{"compound": "NbSnPtS₆", "space_group": "#156", "system": "sheared by +1.12% between the [1-100] and [11-20] axes", "method": "rev-vdW-DF2", "near-Fermi-level density of states (DOS, window half-width ≈ 0.2 eV) [states/eV per atom]": 0.273, "E(ε) − E(0) [meV atom⁻¹]": 0.448, "shearing stress (τ) [GPa]": 0.634}
{"compound": "Ba₂CaTaO₆", "space_group": "#12", "system": "+1% (001) biaxial strain", "method": "MS1", "near-Fermi-level density of states (DOS, window half-width ≈ 0.2 eV) [states/eV per atom]": 0.929, "E(ε) − E(0) [meV atom⁻¹]": 1.362, "mean in-plane stress (negative in compression) [GPa]": 1.608}
{"compound": "Sr₂AuHg₃", "space_group": "#44", "system": "lattice parameters set to Sr₂AuZn₃ values", "method": "WC", "near-Fermi-level density of states (DOS, window half-width ≈ 0.2 eV) [states/eV per atom]": 0.533}
{"compound": "Ta₂VSiC₄", "space_group": "#156", "system": "lattice parameters set to Ta₂NbSiC₄ values", "method": "MS-B86bl", "near-Fermi-level density of states (DOS, window half-width ≈ 0.2 eV) [states/eV per atom]": 0.532}
{"compound": "MgLa2Zn3", "space_group": "P4/mmm", "system": "+1.5% shear strain between [110] and [001]", "method": "r2SCAN", "near-Fermi-level density of states (DOS, window half-width ≈ 0.2 eV) [states/eV per atom]": 0.769, "E(ε) − E(0) [meV atom⁻¹]": 0.484, "shearing stress (τ) [GPa]": 0.440}
{"compound": "palladium silicide", "space_group": "#189", "system": "-2% (11-20) biaxial strain", "method": "HSE06", "near-Fermi-level density of states (DOS, window half-width ≈ 0.2 eV) [states/eV per atom]": 0.160, "E(ε) − E(0) [meV atom⁻¹]": 5.970, "mean in-plane stress (negative in compression) [GPa]": -3.373}
{"compound": "Co4Pt5Zn", "space_group": "P4/mmm", "method": "rMS-RPBEl", "near-Fermi-level density of states (DOS, window half-width ≈ 0.2 eV) [states/eV per atom]": 0.710, "spin polarization near the Fermi level [%]": -52.60, "largest atomic spin magnetic moment [μB]": 2.052}
{"compound": "Y₂Cu₂In", "space_group": "#127", "method": "r2SCAN", "near-Fermi-level density of states (DOS, window half-width ≈ 0.2 eV) [states/eV per atom]": 0.725}
{"compound": "Nb₅Mo", "space_group": "#65", "method": "HSE06", "near-Fermi-level density of states (DOS, window half-width ≈ 0.2 eV) [states/eV per atom]": 0.972}
{"compound": "Ni₃In₂", "space_group": "#164", "method": "SG4", "near-Fermi-level density of states (DOS, window half-width ≈ 0.2 eV) [states/eV per atom]": 0.829}
{"compound": "Mn₂Ge", "space_group": "#194", "system": "-3% strain applied along the [0001] axis", "method": "mBEEF", "near-Fermi-level density of states (DOS, window half-width ≈ 0.2 eV) [states/eV per atom]": 0.481, "spin polarization near the Fermi level [%]": -9.33, "largest atomic spin magnetic moment [μB]": 3.307}
{"compound": "Ru₉Pt", "space_group": "#187", "method": "WC", "near-Fermi-level density of states (DOS, window half-width ≈ 0.2 eV) [states/eV per atom]": 0.852}
{"compound": "Hf₂ZrO", "space_group": "#9", "method": "PBEsol", "near-Fermi-level density of states (DOS, window half-width ≈ 0.2 eV) [states/eV per atom]": 0.353}
{"compound": "TaMnRh₆", "space_group": "#123", "method": "mBEEF", "near-Fermi-level density of states (DOS, window half-width ≈ 0.2 eV) [states/eV per atom]": 0.807, "spin polarization near the Fermi level [%]": 23.26, "largest atomic spin magnetic moment [μB]": 3.818}
{"compound": "iron monoboride", "space_group": "#63", "system": "+1.5% strain applied along the [010] axis", "method": "LDA", "near-Fermi-level density of states (DOS, window half-width ≈ 0.2 eV) [states/eV per atom]": 0.850, "average Fermi velocity [10⁵ m/s]": 2.405, "spin polarization near the Fermi level [%]": -54.29, "largest atomic spin magnetic moment [μB]": 1.146, "magnetocrystalline anisotropy energy (MAE, easy axis positive) [meV atom⁻¹]": 0.024, "magnetocrystalline anisotropy constant K (K > 0 for an easy axis) [MJ/m³]": 0.503, "lab value": "unstrained FeB (Pnma): ordered moment 1.1 μB (for Fe, 4 K, magnetisation), magnetic anisotropy constant 0.4 MJ/m³ (an effective constant for the orthorhombic crystal, at room temperature)"}
{"compound": "CoPdNi2Si4", "space_group": "Pm", "system": "-3% biaxial strain in the (001) plane", "method": "r2SCAN", "near-Fermi-level density of states (DOS, window half-width ≈ 0.2 eV) [states/eV per atom]": 0.258, "mean in-plane stress (negative in compression) [GPa]": -10.32}
{"compound": "TlFeSe₂", "space_group": "#12", "system": "-2% strain applied along the [010] axis", "method": "vdW-DF", "remark": "not the ground state; doubtful", "near-Fermi-level density of states (DOS, window half-width ≈ 0.2 eV) [states/eV per atom]": 0.699}
{"compound": "SrRhIrGe2", "space_group": "I-4m2", "system": "+1.5% biaxial strain in the (110) plane", "method": "LAK", "near-Fermi-level density of states (DOS, window half-width ≈ 0.2 eV) [states/eV per atom]": 0.251, "E(ε) − E(0) [meV atom⁻¹]": 4.898, "mean in-plane stress (negative in compression) [GPa]": 2.653}
{"compound": "Mg₂Ni₂Si₃", "space_group": "#12", "system": "+1% strain applied along the [100] axis", "method": "LDA", "near-Fermi-level density of states (DOS, window half-width ≈ 0.2 eV) [states/eV per atom]": 0.297}
{"compound": "AgSnSb", "space_group": "#156", "method": "HSE06", "near-Fermi-level density of states (DOS, window half-width ≈ 0.2 eV) [states/eV per atom]": 0.363, "average Fermi velocity [10⁵ m/s]": 9.231}
{"compound": "Nb₂InO₆", "space_group": "#12", "method": "PBEsol", "near-Fermi-level density of states (DOS, window half-width ≈ 0.2 eV) [states/eV per atom]": 0.310}
{"compound": "PdCoNiAuIn₆", "space_group": "#6", "system": "-3% (001) biaxial strain", "method": "r2SCAN", "near-Fermi-level density of states (DOS, window half-width ≈ 0.2 eV) [states/eV per atom]": 0.346, "mean in-plane stress (negative in compression) [GPa]": -5.298}
{"compound": "HfTiP", "space_group": "P-62m", "system": "+1% uniaxial strain along [11-20], other dimensions held", "method": "PBEsol+SOC", "near-Fermi-level density of states (DOS, window half-width ≈ 0.2 eV) [states/eV per atom]": 0.918}
{"compound": "ZnMn₂CrO₆", "space_group": "#146", "method": "vdW-DF-cx", "near-Fermi-level density of states (DOS, window half-width ≈ 0.2 eV) [states/eV per atom]": 0.275, "spin polarization near the Fermi level [%]": 88.38, "largest atomic spin magnetic moment [μB]": 3.047}